Calculated properties

Al₂Si₂O₇ (C2/m) was studied in hybrid DFT (HSE06), where its calculated electronic band gap equals 7.30 eV.
CuF₂ (copper fluoride) (Pbca) was studied in DFT (r2SCAN), where its largest atomic magnetic moment equals 0.74 Bohr magnetons, its Js equals 0.00 T and its FM stabilisation energy against the most favourable competing order equals -23 meV per magnetic atom. In the lab, CuF2 (monoclinic distorted rutile, P21/c) shows an ordered moment of 0.75 μB (for Cu, neutron powder diffraction).
Within hybrid DFT (HSE06), Mo₂RuSb₇ (molybdenum ruthenium antimonide) (I4/mmm) is found to have a calculated direct band gap of 0.88 eV.
Pb₃S₂I₂ (R-3m) was studied in hybrid DFT (HSE06), where its calculated electronic band gap equals 1.57 eV.
Na₂FeScS₄ (sodium iron scandium sulfide) (P2/m) was studied in DFT (r2SCAN), where its ρ_calc equals 2.96 g/cm^3, its energy above the convex hull of competing phases equals 55 meV atom⁻¹ and its atomization energy per atom equals 4.24 eV per atom.
Within DFT (PBE), Na₂Be₅P₄ (sodium beryllium phosphide) (P-4m2) is found to have a V/N of 14.6 Å^3/atom.
Within hybrid DFT (HSE06), Tl₃SbSe₄ (I-43m) is found to have a calculated electronic band gap of 1.01 eV.
Within r2SCANh, gamma-CuBr (F-43m) is found to have a calculated direct band gap of 1.79 eV, a ρ_calc of 5.23 g/cm^3 and an energy above the convex hull of competing phases of -30 meV atom⁻¹. Measurements on it find a band gap of 3.07 eV (zinc blende, 0 K, direct) and a density of 5.06 g/cm³ (sphalerite).
Within r2SCAN+rVV10, As4Te3 (R-3m) is found to have a formation enthalpy of 0.06 eV per atom.
zinc-blende ZnSe was studied in DFT (PBE), where its V/N equals 23.6 Å^3/atom. Experimentally, it has a volume of 22.55 Å³/atom (diffraction).
Within DFT (r2SCAN), the Th-Pd-Ga compound Th₃Pd₂Ga₉ (Immm) is found to have a formation enthalpy of -0.64 eV per atom.
Within DFT (r2SCAN), Li₂MgF₄ (lithium magnesium fluoride) (P4₁22) is found to have a calculated electronic band gap of 8.72 eV.
Within r2SCAN+U, MnTiF₆ (manganese titanium fluoride) (R-3) is found to have a volume expansion upon Li insertion of -0.4 %, an average open-circuit voltage (OCV) for Li insertion of 2.47 V, a mean binding energy of lithium in the interstices of 2.47 eV per atom, an inserted Li per f.u. of 1 and a decomposition energy after filling with lithium (negative if stable) of 31 meV atom⁻¹.
Within DFT (PBE), ZrBr (C2/m) is found to have a ρ_calc of 5.38 g/cm^3, an energy above the convex hull of competing phases of 169 meV atom⁻¹, an atomization energy per atom of 4.63 eV per atom and an electronic DOS g(EF) of 0.55 per eV per atom.
Within r2SCAN+U, BeFe(BF₄)F₃ (P1) is found to have a ρ_calc of 2.51 g/cm^3 and an energy above the convex hull of competing phases of 44 meV atom⁻¹.
Y₆FeTe₂ (yttrium iron telluride) (P-62m) was studied in DFT (PBE), where its ρ_calc equals 5.80 g/cm^3, its energy above the convex hull of competing phases equals 10 meV atom⁻¹, its atomization energy per atom equals 4.51 eV per atom and its electronic DOS g(EF) equals 1.05 per eV per atom.